Computed values

When the point defect Ga_Sb in AsHgSb (space group P3m1, No. 156) (1 of 9 replaced) is calculated with optB86b-vdW (remark: doubtful), the N(E) within ~0.4 eV of E_F is 0.286 states/eV per atom. When In substituting for Mg (site 2 of 2) in Mg2ZnSn5O8 (space group Pmm2) (1 in 4) is calculated with rVV10 (remark: doubtful: the moment doesn't fit the electron count, so bands are partly filled on this k-mesh), the net spin magnetic moment per cell is 0.555 Bohr magnetons and the largest local spin magnetic moment μ_spin is 0.043 Bohr magnetons. In experiments on SnS (Pnma), the ionisation energy is 4.71 eV (single crystal, 300 K, XPS). We ran r2SCAN on a (010) slab of SnS (tin(II) sulfide) (space group P2_12_12_1, No. 19) (14.8 Å thick film) and found that its E_vac − E_VBM is 5.16 eV. When Au3BiSn3 (space group R-3, No. 148) is calculated with PBEsol, the lowest zone-center optical phonon frequency (negative if imaginary) is 19.61 1/cm. We ran PBEsol on a (100) surface slab of GaPt2Sc2 (approximately 8 Å thick, indexed in the ordered unit cell, with Sn on the outermost Ga sites) and found that its N(E) within ~0.2 eV of E_F is 0.585 states/eV per atom. When Cu substituting for Pt in Fe6CoPt (space group I4/mmm) (1 in 4) is calculated with PBEsol, the N(E) within ~0.4 eV of E_F is 0.759 states/eV per atom, the spin polarization ratio near the Fermi energy is -26.48 %, the net spin magnetic moment per cell is 70.89 Bohr magnetons and the largest local spin magnetic moment μ_spin is 2.728 Bohr magnetons. When the neutral point defect Pb_Cd in ordered Cs1.5Rb0.5CdPb (space group Pm, No. 6) (32-atom supercell, elemental reference states) is calculated with r2SCAN, the formation enthalpy is 0.31 eV. When the point defect Al_In in Au4InZn3 (space group Pmma, No. 51) (1 of 4 replaced) is calculated with HSE06, the substitution energy is -0.53 eV. Experiment gives FePd3 (Pm-3m) an ordered moment of 3 μB (for Fe, neutron diffraction). When L12 FePd3 is calculated with LDA, the N(E) within ~0.4 eV of E_F is 1.159 states/eV per atom, the spin polarization ratio near the Fermi energy is -53.70 % and the largest local spin magnetic moment μ_spin is 3.117 Bohr magnetons. Experiment gives undoped CuGaSe2 (chalcopyrite, I-42d) a band gap of 1.67 eV (direct). When the point defect As_Ga in chalcopyrite copper gallium selenide (1 of 8 replaced) is calculated with TASK, the computed maximum gap around the Fermi energy is 1.062 eV and the computed E_gap (HOMO-LUMO) is 1.062 eV. We ran r2SCAN on a (10-11) surface slab of Al2CoNi2 (~9 Å thick, indexed on the ordered crystal's axes) and found that its N(E) within ~0.2 eV of E_F is 0.714 states/eV per atom and its largest local spin magnetic moment μ_spin is 1.070 Bohr magnetons. We ran PBEsol on the neutral point defect V_Ru in Al3CoRu2 (space group P4/mmm, No. 123) (24-atom supercell) and found that its N(E) within ~0.4 eV of E_F is 0.642 states/eV per atom. We ran r2SCAN on the (001) surface of CoSn4 (space group I41/acd) (17.3 Å film) (remark: doubtful) and found that its N(E) within ~0.2 eV of E_F is 0.519 states/eV per atom. In the lab, bulk Cu3Pd (Fm-3m) shows a band gap of 0 eV (a metal, no gap). We ran r2SCAN+SOC on a L12 Cu3Pd(311) slab (space group Pm-3m, No. 221) (4.4 Å thick film) and found that its computed band-gap energy is 0.00 eV. We ran r2SCAN+SOC on the point defect S_B in BPt2 (space group P6_3/mmc, No. 194) (1 of 8 replaced) and found that its N(E) within ~0.4 eV of E_F is 0.428 states/eV per atom. When Br2Cl4Cs2S (space group I4/mmm, No. 139) is calculated with HSE03, the computed min. direct gap is 2.825 eV.